Simulation summary

compound, symmetry, experimental value, theory, result
monoclinic BaMgAs2O7, P21/c, -, r2SCAN+rVV10, volume 14.5 Å³ per atom
β-BiI, -, -, r2SCAN+rVV10, density 6.89 g/cm³; cohesive energy 2.33 eV/atom
monoclinic NbOI2, C2, -, r²SCAN, density 5.26 g/cm³; energy above competing phases -42 meV/atom; cohesive energy 4.41 eV/atom
rhombohedral ScGaP2, R3m, -, HSE06, calculated band gap 0.55 eV
triclinic NaI3Br3, P1, -, r²SCAN, net magnetic moment 0.00 μB per atom
tetragonal BaHg2Tl7, P4/mmm, -, r2SCAN+rVV10, formation energy -0.16 eV per atom
rhombohedral NaHTe, R3m, -, rev-vdW-DF2, net magnetic moment 0.00 μB per atom
monoclinic NaBeF3, Cc, -, r2SCAN+rVV10, volume 11.9 Å³ per atom
hexagonal Mn2SeS, P63/mmc, -, r²SCAN, net magnetic moment 0.00 μB per atom
Zr3Cu4Ge2, P-62m, -, "PBEsol, at 300 K with vibrations", volume at 300 K with vibrations by PBEsol 15.63 Å³ per atom
rhombohedral CsI3, R-3m, CsI3 (Pnma): volume = 47.45 Å³/atom (diffraction), PBE, volume 52.0 Å³ per atom
tetragonal Li2CaSiTe4, I-42m, -, the Wannier-Mott model (on r2SCAN's masses and permittivity), binding energy of the exciton by the Wannier-Mott model 0.059 eV; radius of the exciton by the Wannier-Mott model 18.7 Å